Benchmark for Co (Fm-3m)

Net moment: calculated: rev-vdW-DF2 1.591 μB/atom; DFT-LDA 1.567 μB/atom; WC+SOC 1.609 μB/atom; HSE06 hybrid DFT 1.824 μB/atom; optB86b-vdW 1.605 μB/atom; r²SCAN+SOC 1.829 μB/atom; WC 1.621 μB/atom; vdW-DF-cx 1.601 μB/atom; MS2 1.737 μB/atom; DFT (PBE) 1.647 μB/atom; LDA (VWN) 1.589 μB/atom; revTPSS 1.696 μB/atom; DFT (PBEsol) 1.618 μB/atom; r2SCAN meta-GGA 1.837 μB/atom | expt.: 1.7 μB (saturation moment per atom, fcc, bulk phase value); 1.74 μB (saturation moment per atom, fcc, saturation magnetization)
Resistivity at 300 K: calculated: DFT (PBEsol) 2.1 μΩ cm | expt.: 4.7 μΩ cm (A1, 273 K)
Young's modulus: calculated: r²SCAN+rVV10 284 GPa; DFT-LDA 330.2 GPa; SevenNet-l3i5 (machine-learned potential) 156.1 GPa; vdW-DF 209 GPa; CHGNet 0.3.0 (machine-learned potential) 122 GPa; DFT (PBE) 263 GPa; MEAM (force field) 230.6 GPa; DFT (PBEsol) 301.8 GPa; optB86b-vdW 281.3 GPa; EAM (force field) 161.4 GPa; revPBE 246.6 GPa; LAK 240.8 GPa; r2SCAN meta-GGA 276 GPa; optB88-vdW 259.3 GPa | expt.: 199.7 GPa (β (fcc), 298 K)
Band gap: calculated: revPBE 0.00 eV; DFT-LDA 0.00 eV; DFT (PBE) 0.00 eV; RPBE 0.00 eV; r2SCAN meta-GGA 0.00 eV; optB88-vdW 0.00 eV; MS0 0.00 eV; vdW-DF 0.00 eV; r²SCAN+rVV10 0.00 eV; SCAN 0.00 eV; PBEsol+SOC 0.00 eV; GW (G0W0@PBEsol) 0.00 eV; revTPSS 0.00 eV; DFT (PBEsol) 0.00 eV | expt.: 0 eV (A1, metallic, no gap)
Lattice constant a: calculated: DFT (PBE) 3.518 Å; DFT-LDA 3.423 Å; r2SCAN meta-GGA 3.512 Å; DFT (PBEsol) 3.464 Å | expt.: 3.54 Å (γ, fcc, high-temperature phase); 3.55 Å (fcc, 298 K); 3.552 Å (α, fcc, phase stable above 400 C)
Volume: calculated: r2SCAN meta-GGA 10.84 Å³/atom; WC 10.47 Å³/atom; DFT (PBEsol) 10.4 Å³/atom; revPBE 11.12 Å³/atom; SevenNet-0 (machine-learned potential) 10.93 Å³/atom; SCAN 10.69 Å³/atom; LAK 11.56 Å³/atom; DFT-LDA 10.06 Å³/atom; PBE+rVV10L 10.73 Å³/atom; RPBE 11.24 Å³/atom; DFT (PBE) 10.9 Å³/atom; PW91 10.97 Å³/atom; TPSS 10.55 Å³/atom; vdW-DF2 11.69 Å³/atom | expt.: 11.13 Å³/atom (291 K, diffraction); 11.13 Å³/atom (diffraction); 11.17 Å³/atom (diffraction)
Cohesive energy: calculated: r2SCAN meta-GGA 4.73 eV/atom; DFT (PBE) 5 eV/atom; r²SCAN+rVV10 4.99 eV/atom | expt.: 440 kJ/mol, or 4.56 eV per atom (fcc, heat of atomization at 298 K); 98.7 kcal/mol, or 4.28 eV per atom (heat of sublimation at melting point)
C12: calculated: RPBE 152.8 GPa; DFT (PBEsol) 196 GPa; r²SCAN+rVV10 183.1 GPa; MEAM (force field) 152.3 GPa; vdW-DF 150.9 GPa; DFT (PBE) 172.9 GPa; SevenNet-0 (machine-learned potential) 99.49 GPa; PW91 181.2 GPa; PBE+rVV10L 181.6 GPa; vdW-DF-cx 188.1 GPa; r2SCAN meta-GGA 175 GPa; AM05 190.6 GPa; DFT-LDA 218.6 GPa; optB88-vdW 177.5 GPa | expt.: 160 GPa (298 K)
C44: calculated: PBE+rVV10L 152.2 GPa; optB86b-vdW 154.3 GPa; DFT (PBEsol) 165.7 GPa; SevenNet-0 (machine-learned potential) 78.4 GPa; LAK 157 GPa; SevenNet-l3i5 (machine-learned potential) 116.8 GPa; EAM (force field) 99.08 GPa; r2SCAN meta-GGA 168.1 GPa; MEAM (force field) 110.2 GPa; DFT-LDA 181.2 GPa; MACE-MPA-0 (machine-learned potential) 146.1 GPa; DFT (PBE) 144.5 GPa; CHGNet 0.3.0 (machine-learned potential) 81.52 GPa; WC 162.1 GPa | expt.: 92 GPa (298 K)
Formation energy: calculated: OFR2 0.01 eV/atom; r²SCAN+rVV10 0 eV/atom; DFT (PBE) 0.016 eV/atom; r2SCAN meta-GGA 0 eV/atom | expt.: 0.11 kcal/mol, or 0.00477 eV/atom (formation enthalpy, β, fcc, 298 K, relative to hexagonal α-Co)